First-principles data

When Dy₂CF₂ (P3̄m1) (start: r²SCAN) is calculated with GW (G₀W₀@r²SCAN) (remark: 4f levels left out), the theoretical band gap E_g is 2.19 eV.

We ran HSE on Al₂Te₂Se (Cc) and found that its theoretical band gap E_g is 2.87 eV.

When Sr2SiS4 (P21/m) is calculated with HSE, the theoretical band gap E_g is 3.95 eV. Experimentally, it has an optical gap of 4.35 eV (roughly, the onset of absorption, at an unstated temperature, by diffuse reflectance, on a powder).

We ran HSE on AlThSbO6 (P312) and found that its theoretical band gap E_g is 5.75 eV.

We ran DD-r²SCANH on Dy₃Cu₃Sb₄ (I4̄3d) (remark: 4f levels left out) and found that its theoretical band gap E_g is 0.57 eV.

When Ca₂Hf₇O₁₆ (R3̄) is calculated with HSE, the theoretical band gap E_g is 6.00 eV.

When Hf7TiO16 (P-1) is calculated with r²SCANh, the theoretical band gap E_g is 4.26 eV.

We ran r²SCANh on BaTa6O16 (Amm2) and found that its theoretical band gap E_g is 3.58 eV.

We ran HSE on InSb₂Se₃ (P3̄m1) and found that its theoretical band gap E_g is 0.25 eV.

When ordered Mg₀.₂Zn₀.₈Te (P3m1) is calculated with G0W0 with spin-orbit coupling, the theoretical band gap E_g is 2.29 eV.

We ran G0W0 with spin-orbit coupling on Ca₂BiF (P4/nmm) and found that its theoretical band gap E_g is 0.91 eV.

When Bi₃GaSe₆ (R3m) is calculated with r²SCAN+rVV10, the theoretical band gap E_g is 0.38 eV.

We ran r²SCAN+rVV10 on CaBe2Ge2-type GdIr₂Si₂ and found that its theoretical band gap E_g is 0.00 eV.

When Nd₄As₃Te (Cmmm) is calculated with r²SCAN+rVV10 (remark: 4f levels left out), the theoretical band gap E_g is 0.00 eV.